Simulation summary

| Compound | Symmetry | Case | Method | Remark | Result | expt. |
|---|---|---|---|---|---|---|
| Al3N4Sc | No. 8 | - | r2SCAN | - | cell length a 20.94 angstrom; b-axis lattice constant 3.203 angstrom; lattice parameter c 5.608 angstrom; crystallographic density D_x 3.331 g/cm³; mean nearest-neighbour (NN) spacing 1.906 angstrom; interaxial angle β in the conventional cell 105.3 deg | - |
| C | - | nanosheet, +0.8% in-plane biaxial strain | PBEsol | - | E(ε) − E(0) 3.843 meV atom⁻¹; avg. in-plane σ_2D (tension > 0) 3.244 N/m | - |
| AgF2Li | No. 166 | uniaxial strain ε = -1% along [1-100] | PBE | - | atomic volume 13 Å3/atom | - |
| AlGa3N4 | No. 156 | under 5 GPa pressure | PBE | - | theoretical minimum direct energy gap 2.216 eV | AlGa3N4 (alloy, P63mc): band gap 3.95 eV (film, 106 nm, 300 K, spectroscopic ellipsometry) |
| Mg3O4Zn | No. 221 | under 15 GPa pressure | HSE06@PBE | - | theoretical minimum direct energy gap 5.943 eV | - |
| Br2Ti | - | nanosheet, ε = +2.4% along the shortest lattice translation, zero transverse strain | HSE06 | - | theoretical minimum direct energy gap 0.746 eV | - |
| CoIrNi | No. 156 | [0001]–[11-20] shear strain: +4.5% | PBE | doubtful | N(E) within ~0.4 eV of E_F 1.351 states/eV per atom; largest on-site spin moment 1.749 Bohr magnetons | - |
| Ba8NBi4F | C2/m | - | LDA | - | atomic volume 36 Å3/atom | - |
| Mo2ReS8W | No. 156 | (0001) plane strained biaxially by +2.4% | PBE+D3(BJ) | - | atomic volume 18 Å3/atom | - |
| B2 ScCu | Pm-3m | - | PBEsol | - | atomic volume 17 Å3/atom | volume 17.26 Å³/atom (diffraction) |
| HfTe4W | - | nanosheet | PBE | - | mean nearest-neighbour (NN) spacing 2.792 angstrom; separation of the outermost nuclei along the surface normal 4.185 angstrom; cell length a 3.523 angstrom; b-axis lattice constant 6.750 angstrom; mean Hf-site bond distance (CN = 8) 2.959 angstrom | - |
| Se7TeV3W | No. 156 | keeping the WMo3Se7Te lattice | r2SCAN+rVV10 | - | N(E) within ~0.4 eV of E_F 0.203 states/eV per atom; degree of spin polarisation around E_F -26.43 %; largest on-site spin moment 1.096 Bohr magnetons | - |
| O6Pb2ScV | No. 38 | - | PBEsol | - | lowest Γ-point phonon frequency excluding acoustic modes (imaginary reported as negative) 48.28 cm⁻¹ | - |
| AlBN2 | Amm2 | - | PBE+D3(BJ) | - | atomic volume 11 Å3/atom | - |
| CdO2Zn | No. 156 | (0001) plane strained biaxially by +2.4% | PBE+D3(BJ) | doubtful: the gap is so narrow that the bands may be crossed or inverted | theoretical minimum direct energy gap 0.068 eV | - |
| AgBr6Cs2Sb | No. 123 | P4/mmm ordering, 67% unlike pairs | PBEsol | - | atomic volume 34 Å3/atom | - |